First-principles data

LiMn4O8 (I4_1/a) was studied in r2SCAN+U, where its density equals 4.90 g/cc and its D(EF) equals 0.158 per eV per atom.
Y5Rh9Al2B2 (R-3m) was studied in DFT (r2SCAN), where its magnetization M equals 0.0 μB/atom.
Within hybrid DFT (HSE06), CdTcI2Cl4 (P-1) is found to have a calculated band gap of 0.8 eV.
GdCoC (P42/mmc) was studied in DFT (r2SCAN), where its volume per atom equals 16 Å³/atom.
Within DFT (r2SCAN), BeB2C2 (Pmc2_1) is found to have a density of 2.29 g/cc and a cohesive energy of 6.42 eV/atom.
ScMg2Ni7B2 (R-3m) was studied in DFT (r2SCAN), where its shear modulus G equals 78 GPa and its modulus of elasticity equals 200 GPa.
Na2TlInF6 (Pc) was studied in DFT (r2SCAN), where its magnetization M equals 0.0 μB/atom.
Within r2SCAN+rVV10, Cs2Cd3Te4 (P4_2/mcm) is found to have a volume per atom of 37 Å³/atom. Experimentally, Cs2Cd3Te4 (Ibam) has a volume of 37.08 Å³/atom (diffraction).
Within DFT (r2SCAN), LiCaN (P63/mmc) is found to have a magnetization M of 0.0 μB/atom.
V2Co3Si (P63/mmc) was studied in DFT (r2SCAN), where its formation energy from the elements equals -0.3 eV/atom.
Within DFT (r2SCAN), CsK4I5 (Pmma) is found to have a formation energy from the elements of -1.7 eV/atom.
Within DFT (r2SCAN), CaWMoO7 (P1) is found to have a calculated minimum direct band gap of 3.38 eV.
niter (KNO3) was studied in DFT (PBE), where its volume per atom equals 17 Å³/atom. In experiments on it, the volume is 15.96 Å³/atom (298 K, diffraction).
CoGaAl2O6 (R3) was studied in PET-OMAD, where its isochore slope dP/dT at 300 K computed with a machine-learned force field equals 4.24 MPa/K.
KIrBr2F4 (C2/c) was studied in a test of r2SCAN's magnetic order (no splitting calculated), where its average altermagnetic splitting ⟨ΔE⟩ from HSE06 equals 0.000 eV.
LaVI6 (R3) was studied in r2SCAN+rVV10, where its calculated band gap equals 0.6 eV.
KCuCl2 (C2/m) was studied in r2SCAN+rVV10 (remark: without LO-TO splitting), where its top zone-centre optical mode equals 386 cm-1.
Within r2SCAN+U, NaCrTc2O6 (R3) is found to have a density of 5.58 g/cc.
Within DFT (PBE), Cs5MnS3I (P1) is found to have a maximum magnetic moment on an individual atom of 3.91 μB, a Js of 0.00 T and an energy gain of the FM state over the most stable alternative spin configuration of -3 meV per magnetic atom.
Within DFT (r2SCAN), Cs2VO2(AsO4) (P2_1/m) is found to have a shear modulus G of 11.2 GPa and a modulus of elasticity of 29 GPa.
CaGd2InN (P4/mmm) was studied in DFT (r2SCAN), where its density equals 6.91 g/cc, its formation energy with respect to competing phases equals -3 meV atom⁻¹, its cohesive energy equals 4.50 eV/atom and its D(EF) equals 0.09 per eV per atom.
Within the RPA on formation and cohesion (on PBEsol's orbitals), C15 ScAl2 is found to have an energy of formation from the elements within the RPA of -0.50 eV/atom and an E_coh (RPA) of 3.84 eV/atom. When it is measured, the formation enthalpy is -141.6 kJ/mol (reaction calorimetry).
Li4Ni3GaGe2 (R3m) (compare: mixture) was studied in RPBE, where its volume V from the Hammer–Hansen–Nørskov functional (RPBE) equals 13.23 Å³/atom and its ΔEf (RPBE) equals -0.348 eV/atom.
Within DFT (r2SCAN), Sc3MgCo2 (P4/mmm) is found to have a density of 4.18 g/cc, a formation energy with respect to competing phases of -20 meV atom⁻¹, a cohesive energy of 4.13 eV/atom and a D(EF) of 0.35 per eV per atom.
Within DFT (r2SCAN), Eu2CoH6Cl (R-3m) is found to have a calculated minimum direct band gap of 0.12 eV.
Within r2SCAN+rVV10, TlAlSi2S6 (P1) is found to have a formation energy from the elements of -0.9 eV/atom.
YBeScO4 (Pnma) (compare: mixture) was studied in RPBE against the same mixture, where its RPBE formation energy with respect to the mixture of competing phases equals 13 meV atom⁻¹.
LaCuSe2 (P2_1/c) was studied in DFT (PBE), where its volume per atom equals 24 Å³/atom. When it is measured, the volume is 23.06 Å³/atom (diffraction).
Within DFT (PBE), LiNiVO4 (Imma) is found to have a calculated minimum direct band gap of 1.31 eV.
Cs2TlSrBr5 (Pmc2_1) was studied in DFT (r2SCAN), where its magnetization M equals 0.0 μB/atom.
Within r2SCAN+rVV10, CsHg2GaS4 (I-42m) is found to have a formation energy from the elements of -0.6 eV/atom.
ordered Na0.5Li0.5Cl (I-42d) was studied in DFT (r2SCAN), where its calculated band gap equals 5.9 eV.